| Compound | Symmetry | System | Method | Remark | Result | measured |
|---|---|---|---|---|---|---|
| kesterite Ag2ZnGeS4 | I-4 | on the lattice of Ag2ZnSiS4 | DFT-r2SCAN | without LO-TO splitting | highest Γ-point phonon frequency 390 cm⁻¹ | - |
| CsLiMnTe2 | I-4m2 | - | r²SCAN+rVV10 | not the ground state | largest on-site spin moment 4.539 μ_B | - |
| ordered Na0.5K1.5S | P-4m2, no. 115 | - | DFT (LDA) | doubtful: it includes the strain energy of another functional's geometry | formation energy -1.1 eV/atom | - |
| BaHfBi2 | R-3m, no. 166 | biaxial ε∥ = +1%, (0001) plane | PET-OMat-S (machine-learned potential) | - | cell volume per atom 35 Å^3/atom | - |
| MgRh5 | P-62m, no. 189 | - | DFT-PBEsol | - | bulk modulus K 218 GPa | - |
| NiPtCu8 | P2/m | - | DFT-r2SCAN | - | ⟨dNN⟩ (Pt site, 12-fold coordination) 2.585 Å | - |
| Ba3Ca3Bi2SbH3 | R32, no. 155 | at 2 GPa | HSE03 | - | theoretical direct gap Eg,dir 0.961 eV | - |
| VPtGa | F-43m, no. 216 | - | RPA@r²SCAN | - | formation energy -0.5 eV/atom | - |
| Si4C3Ge | I-42m | -0.5% uniaxial strain along [110] | DFT-PBEsol | without LO-TO splitting | highest Γ-point phonon frequency 738 cm⁻¹ | - |
| TaNi | P4/nmm, no. 129 | - | DFT (LDA) | without LO-TO splitting | highest Γ-point phonon frequency 229 cm⁻¹ | - |
| AlNbO4 | Cmmm | +3% uniaxial strain along [100], other dimensions held | DFT (LDA) | - | E_strained − E_unstrained 16.09 meV per atom; axial stress under uniaxial loading (tensile positive) 17.03 GPa | - |
| AuNiS2 | R-3m, no. 166 | - | DFT-PBEsol | - | elastic constant C13 88.05 GPa; elastic constant C33 355.8 GPa; elastic constant C44 16.61 GPa; VRH Poisson's ratio 0.363; polycrystalline longitudinal sound velocity 4.377 km s⁻¹; S-wave velocity of the polycrystalline material 2.030 km s⁻¹ | - |
| ordered AgGa0.5Al0.5S2 | I-4, no. 82 | - | PET-OMAD-S (machine-learned potential) | - | isotropic shear modulus μ (Hill approximation) 19.41 GPa; Hill Young's modulus EH 53.30 GPa; elastic constant C11 89.55 GPa; elastic constant C12 65.05 GPa; elastic constant C13 59.94 GPa; elastic constant C33 82.50 GPa | - |
| ordered Cd0.6Mg0.4S0.8Se0.2 | R3m, no. 160 | - | MACE-MPA-0 (machine-learned potential) | - | elastic constant C44 12.62 GPa; VRH Poisson's ratio 0.364; polycrystalline longitudinal sound velocity 4.269 km s⁻¹; S-wave velocity of the polycrystalline material 1.973 km s⁻¹; θD from elastic constants 224.0 K | - |
| PtAu2Hg | Cmm2, no. 35 | - | DFT-PBEsol | - | theoretical band gap 0.0 eV | - |
| TiCd2 | P4/nmm | - | DFT-r2SCAN | - | theoretical band gap 0.0 eV | - |
| ordered Ga0.6Al0.4As0.2Sb0.8 | Imm2, no. 44 | +0.75% axial strain in the [010] direction | evGW0@r²SCAN | - | theoretical band gap 1.1 eV | - |
| Ca2PdIn | Cmmm, no. 65 | - | DFT-r2SCAN | - | cell volume per atom 25 Å^3/atom | - |
| La2PdGa | Amm2, no. 38 | - | DFT-PBEsol | - | theoretical band gap 0.0 eV | - |
| In4AsPSb2 | I-4 | +2% uniaxial strain along [001], other dimensions held | Hartree-Fock | - | E_strained − E_unstrained 4.130 meV per atom; axial stress under uniaxial loading (tensile positive) 2.055 GPa | - |
| HfCo2Ga | Fm-3m | -3% uniaxial strain along [111], other dimensions held | DFT-r2SCAN | - | magnetization M 0.3 μB/atom | unstrained HfCo2Ga (Fm-3m): saturation moment per atom 0.15 μB |
| BaCa2Zn2 | Cmmm, no. 65 | - | HISS | without LO-TO splitting | highest Γ-point phonon frequency 174 cm⁻¹ | - |
| NbMo2CN2 | Amm2, no. 38 | - | DFT-PBEsol | - | bulk modulus K 366 GPa | - |
| ordered LiTlS0.5Te1.5 | C2, no. 5 | - | DFT-HSE06 | - | shortest center-to-vertex distance in the Tl coordination polyhedron 2.592 Å; largest Tl–ligand distance in the first coordination shell 2.853 Å | - |